Computed values

compound  space group  functional  volume [Å³/atom]  lab value
HgMgSe$_{2}$Te$_{2}$Zn$_{2}$  C2  PBEsol  27.7  -
Al$_{6}$Co$_{3}$NiRh$_{2}$  Immm  HISS  11.8  -
Co$_{3}$Mg$_{2}$Ru$_{5}$Zr$_{6}$  Pm  MACE-MPA-0 (machine-learned potential)  16.4  -
Co$_{2}$MnPb  Fm$\bar{3}$m  r2SCAN  14.1  -
InMo$_{3}$S$_{3}$  P6$_{3}$/m  PET-MAD-S 1.6 (machine-learned potential)  21.5  -
SSe$_{3}$SiSn$_{2}$  Cm  PET-OMAD-S (machine-learned potential)  27.7  -
Mg3Zn2SSe4  C2  LDA  23.8  -
monoclinic AlNbO4  C2/m  HSE06  11.7  -
CGe$_{6}$Si  R3m  PBEsol  19.6  -
CdZn2S3  P31m  Stillinger-Weber (force field)  21.4  -
Ga$_{3}$Ti$_{4}$V  I4/mcm  PBEsol  15.3  -
Cr4Al  I4/m  PBEsol  11.7  -
NbWCo4  F-43m  SevenNet-l3i5 (machine-learned potential)  12.5  -
Ga$_{4}$HfV$_{2}$  I4/mmm  PET-OMAD-S (machine-learned potential)  14.9  -
KRb5Br6  Cm  PBEsol  39.2  -
Al$_{2}$GaS$_{3}$  C2/m  rev-vdW-DF2  22.0  -
GeIrLaN  P4/nmm  r2SCAN  17.5  -
Al$_{3}$PtSr  Fmm2  PBEsol  20.4  -
Al$_{2}$Au$_{2}$Sr  I4/mmm  r2SCAN  21.5  -
CdO  P6$_{3}$/m  PBEsol  19.7  CdO (Fm-3m): volume = 12.94 Å³/atom (diffraction)
CaTi2Ir2  I4/mmm  MACE-MPA-0 (machine-learned potential)  19.6  -
Al$_{8}$Bi$_{3}$P$_{5}$  Pm  PBEsol  24.0  -
KH2N  P21212  PBEsol  12.6  KH2N (P21/m): volume = 13.86 Å³/atom (diffraction)
GaIrLaY  Amm2  PET-OMat-S (machine-learned potential)  24.4  -
Se$_{6}$SnVZr  Cm  rVV10  24.8  -
IrMoTaTi  F$\bar{4}$3m  PET-MAD-S 1.6 (machine-learned potential)  15.8  -
Mn$_{2}$O$_{8}$SSe  Amm2  r2SCAN  12.6  -
Sc3Cu3Se4S2  Cm  PBEsol  19.3  -
BaNb$_{4}$O$_{12}$Sr  P2/m  SevenNet-0 (machine-learned potential)  14.3  -
HfTi$_{4}$Zn$_{5}$  P4/mmm  PET-OMat-S (machine-learned potential)  16.1  -
Mg$_{2}$O$_{4}$Ti  P$\bar{1}$  rigid-ion Morse (force field)  11.9  -
AuC$_{2}$Hf$_{4}$Si  Amm2  r2SCAN  15.9  -